Calculated properties

compound	symmetry	case	theory	remark	result	experiment
Ge$_4$S$_7$Te	R3m, #160	-	PET-MAD-S 1.6 (machine-learned potential)	without LO-TO splitting	highest phonon wavenumber at q = 0 (without LO–TO splitting) 341 1/cm	-
AlInGa₂O₆	Cm	-	HSE06+D3(BJ)	-	G$_{Hill}$ 55.46 GPa; Hill Young's modulus E$_H$ 136.1 GPa; maximum phonon frequency at Γ (simulation cell) 776.3 1/cm; InGaO$_3$–AlGaO$_3$ mixing energy (Cmc21 endmembers as reference) 31.19 meV per atom; ν$_{VRH}$ 0.227	-
Zr$_2$RuVN$_4$	P3m1, #156	-	MACE-MPA-0 (machine-learned potential)	-	minimum optical phonon frequency ω$_{min}$ at the Γ point (imaginary modes negative) -53.42 1/cm	-
Heusler TaCo$_2$Ga	-	(001) plane strained biaxially by -2.4%	GGA-PBEsol	-	volume 12.6 A^3/atom	unstrained TaCo2Ga (Fm-3m): volume 12.99 Å³/atom (diffraction)
AgSeO₃	P2₁/m	under biaxial strain of +1.5% in the (001) plane	MACE-MPA-0 (machine-learned potential)	-	volume 13.9 A^3/atom	-
MgCdS$_2$	Pmmn, #59	-	r²SCAN	-	heat of formation -1.18 eV atom⁻¹	-
La$_4$Al$_2$O	I4/mmm, #139	-	LDA	-	DOS near E$_F$ (about ±0.2 eV) 0.887 states/eV per atom	-
Cd$_2$HgSeTe$_2$	Cm, #8	-	MACE-MPA-0 (machine-learned potential)	-	volume 34.5 A^3/atom	-
Pd$_3$AgCu$_2$	P$\bar{3}$m1, #164	sheared by +1.2% between the [11$\bar{2}$0] and [0001] axes	r²SCAN	-	DOS near E$_F$ (about ±0.2 eV) 0.445 states/eV per atom; strain energy 0.275 meV per atom; τ$_{shear}$ 0.535 GPa	-
K2BaSrSb2	P-4m2	-	r²SCAN	-	average electron effective mass 0.24 m_0	-
TiGaSi	Cmcm, #63	-	r²SCAN	without LO-TO splitting	highest phonon wavenumber at q = 0 (without LO–TO splitting) 402 1/cm	-
ZrGe	Cmcm	-	r²SCAN	-	a 3.829 Å; b lattice parameter 10.14 Å; lattice parameter c 3.865 Å; ρ 7.249 g/cc; average nearest-neighbor distance 2.684 Å; smallest first-neighbour distance of zirconium 2.735 Å	-
In$_4$PNSb$_2$	Amm2, #38	-	PET-OMat-S (machine-learned potential)	-	heat of formation 0.08 eV atom⁻¹	-
Cd2Hg2ZnS5	R3m	+1.5% biaxial strain in the (0001) plane, other dimensions held	HSE	-	average nearest-neighbor distance 2.514 Å; smallest first-neighbour distance of sulfur 2.355 Å; maximum distance from S to its first-shell neighbors 2.570 Å	-
Hg$_4$S$_2$SeTe	I$\bar{4}$2m, #121	-	GGA-PBEsol	-	minimum optical phonon frequency ω$_{min}$ at the Γ point (imaginary modes negative) 19.86 1/cm	-
Y2AgAuTe	P-6m2	at 6 GPa	TM	-	volume 24.1 A^3/atom	-
hexagonal MoP	-	-	LDA	-	DOS near E$_F$ (about ±0.4 eV) 0.395 states/eV per atom	-
Ga$_3$N$_2$As	P3m1, #156	biaxially strained by +2% in the (10$\bar{1}$0) plane, cell otherwise fixed	PBEsol+D3(BJ)	-	DOS near E$_F$ (about ±0.4 eV) 0.112 states/eV per atom	-
VGa	Cmcm, #63	(001) plane strained biaxially by +0.75%	HSE	-	DOS near E$_F$ (about ±0.2 eV) 0.243 states/eV per atom; average electron speed at the Fermi level 4.564 10⁵ m/s	-
Hf$_5$AlN$_4$	I4/m, #87	pressure: 6 GPa	PET-MAD-S 1.6 (machine-learned potential)	-	minimum optical phonon frequency ω$_{min}$ at the Γ point (imaginary modes negative) 65.57 1/cm	-
LiLuTe$_2$	R$\bar{3}$m, #166	-	GGA-PBEsol	-	volume 26.5 A^3/atom	-
ZnPd2In	Fm-3m	-	LAK	-	heat of formation -0.51 eV atom⁻¹	-
KInS	P2$_1$/m, #11	biaxially strained by +3% in the (001) plane, cell otherwise fixed	HSE	-	theoretical energy gap 1.38 eV	-
Ag$_3$TaSe$_4$	P$\bar{4}$3m, #215	-	PET-MAD-S 1.6+D3(BJ) (machine-learned potential)	-	volume 29.3 A^3/atom	-